formula, space group, system, theory, remark, result, experiment
(101) ThCr2Si2-type BaRh2As2 surface, "I4/mmm, no. 139", slab thickness = 3.8 Å, r2SCAN, -, γ_surf 1.0 J/m², -
LaYCu2Sb4, "P4mm, no. 99", "neutral La vacancy (V_{La}), 32-site supercell, all Δμ = 0 relative to the elemental phases", r2SCAN, doubtful: it includes the strain energy of another functional's geometry, E_form 4.2 eV, -
BaRu2P2, "I4/mmm, no. 139", "neutral B in an interstitial position (B_{i}), 25-site supercell, all Δμ = 0 relative to the elemental phases", PBEsol, -, E_form 1.4 eV, -
(010) InGaAlAs3 surface, "Cm, no. 8", slab thickness = 4.2 Å, HSE06@PBE, -, CBM depth below vacuum 3.3 eV, -
TiHfTaNbO8, "P-1, no. 2", -, PBE, doubtful: the cell and its end members may not have kept one structure, ΔE_mix vs. C2/m TiHf2NbO8 and C2/m TiTa2NbO8 1.179 meV atom⁻¹, -
(110) rock-salt SnSe surface, "Fm-3m, no. 225", slab thickness = 8.4 Å, HSE06, -, ionization energy 4.9 eV, "SnSe (orthorhombic (GeS-type, Pnma)): ionisation energy 4.92 eV ((100) face, XPS secondary cut-off)"
GeBiInTe4, -, "Sn replacing Bi (Sn_{Bi}) in a sheet, in-plane ε_xx = ε_yy = +1%, 1/4 substitution", PBE, -, "a-axis length 4.377 angstrom; out-of-plane distance between the outermost atoms 10.65 angstrom; doped-site bond distance d_avg, averaged over the 6 nearest neighbours 3.132 angstrom; per-atom area change ΔA/A_0 0.000 %", -
(001) Co surface, "Fm-3m, no. 225", slab thickness = 10.4 Å, PBEsol, -, γ_surf 2.9 J/m², "Co (Fm-3m): mean surface energy 2.282 J/m² (high temperature, near melting point)"
BiSb3Te6, -, sheet, HSE06, -, CBM depth below vacuum 4.1 eV, -
Pb2ZrTiO6, "Pm, no. 6", "neutral H in an interstitial position (H_{i}), periodic cell with 30 atoms", PBEsol, doubtful, total magnetic moment per cell 0.333 μ_B; largest single-site spin moment (m_max) 0.137 μ_B, -
GeSb2SeTe3, "R3m, no. 160", -, LDA, doubtful: the gap is so narrow that the bands may be inverted, hole effective mass (harmonic mean over directions) 0.100 m_0, -
W2MoS6, "Cm, no. 8", -, PBE+D3(BJ), -, ΔH_f -1.0 eV per atom, -
TiTaAl6, "P4/mmm, no. 123", "neutral Ti vacancy (V_{Ti}), 32-site supercell, all Δμ = 0 relative to the elemental phases", PBE, -, E_form 2.6 eV, -
B2 MgAg, Pm-3m, -, LDA, -, average volume per atom 17 Å^3/atom, volume 18.16 Å³/atom (diffraction)
Sn3Ge2Si, "P3m1, no. 156", "Sb replacing Si (Sb_{Si}), site fraction 1/4", LDA, doubtful: it includes the strain energy of another functional's geometry, substitution energy 0.3 eV, -
(010) Cs4PdNiSb4 surface, "C2/m, no. 12", slab thickness = 15.1 Å, HSEsol, "doubtful: the cells may differ in a second way, such as a distortion that only some of them made, so their differences needn't come from the stated change", ionization energy 3.2 eV, -
(0001) B6P surface, "R-3m, no. 166", slab thickness = 7.9 Å, r2SCAN, -, mean distance to the closest neighbouring atom 1.725 angstrom; z_max − z_min of the slab's atomic positions 6.396 angstrom; shortest nearest-neighbor distance 1.585 angstrom, -
CoPt3Ge2Si2, "Pm, no. 6", "neutral Pt-on-Co antisite (Pt_{Co}), 32-site supercell, all Δμ = 0 relative to the elemental phases", PBEsol, -, E_form -0.1 eV, -
(001) MnP-type NiSi surface, "Pnma, no. 62", slab thickness = 5.5 Å, PBE, -, density of states within about 0.2 eV of the Fermi energy 0.577 states/eV per atom, -
LuIn2GaO6, R3, "neutral Lu interstitial, 40-atom cell", PBE, -, computed widest DOS gap near the Fermi level E_F 1.676 eV; computed energy of the lowest unoccupied state relative to the highest occupied state 0.000 eV, -
(001) rock-salt SnSb surface, -, slab thickness = 12.4 Å, PBE, -, γ_surf 0.2 J/m², -
InAlNSb, "P3m1, no. 156", -, PBE, doubtful, mean Fermi speed 4.044 10⁵ m/s, -
Mg3CdO4, "Pm, no. 6", -, HSE06@PBE, -, computed band gap E_g 3.2 eV, -
bcc Fe, -, -, PBE, -, density of states within about 0.4 eV of the Fermi energy 0.922 states/eV per atom; spin polarization around the Fermi energy 36.45 %; largest single-site spin moment (m_max) 2.138 μ_B, "ordered moment 2.22 μB (bcc, for Fe, polarised neutron diffraction)"